compound & symmetry & system & method & result & expt. \\
\hline
Ru$_{3}$NiSi$_{4}$ & Pm & -3.6% biaxial strain in the (100) plane & PBEsol & cell length a 5.818 Å; lattice parameter b 2.847 Å; unit-cell parameter c 6.012 Å; ρ 7.909 g cm⁻³; average nearest-neighbor distance 2.364 Å; d$_{min}$(Ru–first shell) 2.377 Å & - \\
Au$_{3}$Ag$_{3}$Sn$_{2}$ & Pmm2 & +1.6% uniaxial strain along [010] & PBEsol & cell length a 3.013 Å; lattice parameter b 9.548 Å; unit-cell parameter c 5.277 Å; ρ 12.60 g cm⁻³; average nearest-neighbor distance 2.897 Å; d$_{min}$(Ag–first shell) 2.847 Å & - \\
Ag$_{4}$Cu$_{3}$In$_{3}$ & Amm2 & - & PBEsol & cell length a 4.475 Å; lattice parameter b 2.945 Å; unit-cell parameter c 26.00 Å; ρ 9.370 g cm⁻³; average nearest-neighbor distance 2.746 Å; d$_{min}$(In–first shell) 2.691 Å & - \\
WO$_{3}$ & P2$_{1}$/c & - & PBEsol & cell length a 5.343 Å; lattice parameter b 5.300 Å; unit-cell parameter c 7.703 Å; ρ 7.061 g cm⁻³; average nearest-neighbor distance 1.810 Å; ∠(a, c) of the conventional cell 90.66 ° & WO3 (triclinic, P-1): density = 7.16 g/cm³ \\
ZrV$_{4}$N$_{5}$ & Immm & - & r2SCAN & cell length a 2.990 Å; lattice parameter b 4.220 Å; unit-cell parameter c 14.97 Å; ρ 6.416 g cm⁻³; average nearest-neighbor distance 2.042 Å; d$_{min}$(N–first shell) 2.018 Å & - \\
Al$_{4}$Se$_{3}$S & P3m1 & +3% biaxial strain in the (0001) plane & PBE+D3(BJ) & cell length a 3.794 Å; unit-cell parameter c 15.85 Å; ρ 3.168 g cm⁻³; average nearest-neighbor distance 2.449 Å; d$_{min}$(Al–first shell) 2.386 Å; largest Al–ligand distance in the first coordination shell 2.562 Å & - \\
CoF$_{2}$ & P4$_{2}$/mnm & - & PBE & cell length a 4.729 Å; unit-cell parameter c 3.210 Å; ρ 4.485 g cm⁻³; average nearest-neighbor distance 2.027 Å & a = 4.696, c = 3.179 Å (293 K, diffraction), density = 4.46 g/cm³ (tetragonal) \\
In2PAs & P-4m2 & -2% uniaxial strain along [001] & PBEsol & cell length a 4.260 Å; unit-cell parameter c 5.858 Å; ρ 5.242 g cm⁻³; average nearest-neighbor distance 2.571 Å; d$_{min}$(P–first shell) 2.556 Å; largest P–ligand distance in the first coordination shell 2.556 Å & - \\